Computed values

fluorite CdF2 by PBEsol+D3(BJ) => formation energy -2.25 eV/atom; vs observed: formation enthalpy = -700 kJ/mol (298 K, thermochemical tables)